Simulation summary

When Li2ZrF6 (P-31m) is measured, a = 4.973, c = 4.658 Å (hexagonal).
Q: What does PBEsol give for Li2ZrF6 (P-31m)?
A: The lattice constant a is 4.978 Å and the lattice constant c is 4.638 Å.

Measurements on Ag2PdO2 (Immm) find a = 3.008 Å (X-ray powder diffraction, on the paper's own axes).
Task: estimate the revPBE+D3 result for Ag$_2$PdO$_2$ (Immm).
Answer: lattice constant a 2.981 Å, lattice constant b 4.565 Å and lattice constant c 9.888 Å